Simulation summary

orthorhombic Nb2AsP [No. 44]
functional: GGA-PBEsol
bulk modulus B: 190 GPa

hexagonal TaSi(0001) surface [No. 194], 14.8 Å thick
functional: LDA
workfunction: 4.96 eV

bcc iron [No. 229]
functional: WC
net magnetic moment μ: 2.19 μ_B/atom
measured: saturation moment per atom = 2.219 μB (bcc, extrapolated to 0 K)

trigonal SnSi5C4Ge2 [No. 156], Si_Ge^× center (3-fold site), 48-atom simulation cell
functional: GGA-PBE
average outward displacement of the defect's nearest neighbors: -0.028 Å
largest displacement magnitude among host-lattice atoms: 0.051 Å

layered α-lithium aluminum oxide(11-20) surface, 7.0 Å thick
functional: rSCAN
EA: 2.13 eV

hcp hafnium(10-10) surface [No. 194], 5.5 Å thick
functional: GGA-PBE
remark: doubtful: it includes the strain energy of another functional's geometry
E_surf: 1.89 J m-2

cubic carbon (C) [No. 227], (111) surface, H-terminated 4.1 Å slab
functional: GGA-PBE
EA: 1.07 eV

SnPbSi4Ge6 [P1]
functional: PET-OMat-S (machine-learned potential)
formation enthalpy: 0.11 eV atom⁻¹

CsCuO [Cmcm]
functional: GGA-PBEsol
a-axis lattice constant: 5.889 Å
b lattice parameter: 10.36 Å
unit cell dimension c: 4.959 Å
measured: a = 5.899, b = 10.238, c = 5.086 Å (diffraction, on the paper's own axes)

orthorhombic CoNiGe2(010) surface [No. 31], 10.7 Å thick
functional: LDA
remark: doubtful: it includes the strain energy of another functional's geometry
E_surf: 2.65 J m-2

Cr3Ge2 [P-6m2]
functional: LDA
electronic DOS in a window of about ±0.4 eV centered on the Fermi energy: 0.826 states/eV per atom

In2GaAs3, (11-20)-oriented slab, approx. thickness: 11 Å, orientation: {110} (parent cubic basis), substitution: N for outermost As
functional: GGA-PBE
valence band maximum below the vacuum level: 4.74 eV

trigonal TaSi4C5 [No. 156], C_Si^× center (site 3 of 4), 40-atom simulation cell
functional: MS2
electronic DOS in a window of about ±0.4 eV centered on the Fermi energy: 0.175 states/eV per atom

monoclinic CoIrCl6 [No. 5]
functional: rev-vdW-DF2
average interlayer spacing: 5.595 Å

tetragonal BaMoS4(001) surface [No. 88], 4.1 Å thick
functional: GGA-PBEsol
valence band maximum below the vacuum level: 5.81 eV

beta-BaZn2As2
functional: GGA-PBEsol
remark: doubtful
electronic DOS in a window of about ±0.2 eV centered on the Fermi energy: 0.055 states/eV per atom

rutile VO2 [P42/mnm]
functional: PBE+rVV10L
electronic DOS in a window of about ±0.4 eV centered on the Fermi energy: 0.523 states/eV per atom
spin polarisation near the Fermi level: 78.61 %
largest on-site spin moment: 1.027 μ_B

CoAg [P-6m2], (11-20) surface, 8.0 Å film
functional: GGA-PBEsol
E_surf: 1.20 J m-2

rhombohedral Hf2Zr2C3N [No. 166]
functional: r²SCAN
electronic DOS in a window of about ±0.4 eV centered on the Fermi energy: 0.145 states/eV per atom

In6P5Sb [P1], neutral P-on-In antisite (site 5 of 6), 36-atom cell, from the pure elements
functional: GGA-PBEsol
defect formation enthalpy ΔHf: 2.31 eV

orthorhombic ZrTiNbN3(010) surface [No. 44], 8.8 Å thick
functional: GGA-PBEsol
electronic DOS in a window of about ±0.2 eV centered on the Fermi energy: 0.486 states/eV per atom

monoclinic ScAl5N6 [No. 12]
functional: rev-vdW-DF2
remark: doubtful: it includes the strain energy of another functional's geometry
formation enthalpy: -1.53 eV atom⁻¹

wurtzite magnesium selenide(10-10) surface [No. 186], 14.6 Å thick
functional: HSE06@PBE
valence band maximum below the vacuum level: 6.87 eV

monoclinic Ge4SOSeTe [No. 6]
functional: rVV10
formation enthalpy: -0.42 eV atom⁻¹

trigonal Ag2GaAlO4(11-20) surface [No. 164], 4.5 Å thick
functional: GGA-PBE
theoretical energy band gap: 1.18 eV

monoclinic YScTa2O8 [No. 3], Y_i^× center, 24 atoms per supercell, pure elements as reference
functional: GGA-PBEsol
remark: doubtful
defect formation enthalpy ΔHf: 2.72 eV

rhombohedral ZrSiC2 [No. 160]
functional: LDA
effective mass of electrons: 0.47 m_0

orthorhombic magnesium tantalate (MgTa2O6) [No. 31], (110) surface, 8.9 Å thick
functional: GGA-PBEsol
valence band maximum below the vacuum level: 8.29 eV

AgO [P42/mmc], S substituting for O, 1 in 16
functional: optB88-vdW
electronic DOS in a window of about ±0.4 eV centered on the Fermi energy: 0.484 states/eV per atom

orthorhombic Al2B2PN3 [No. 42]
functional: r2SCAN+D3(BJ)
formation enthalpy: -0.70 eV atom⁻¹

wurtzite MgO [P63mc], (10-10) surface, 8.6 Å film
functional: r²SCAN
remark: doubtful: it includes the strain energy of another functional's geometry
E_surf: 1.49 J m-2
measured: MgO (Fm-3m): surface energy = 1.2 J/m² (single crystal, solid-vapour)

rhombohedral Y2ScGaN4 [No. 166], Ca_Y center, 1 out of 8
functional: LDA
remark: doubtful: it includes the strain energy of another functional's geometry
substitution energy: 2.40 eV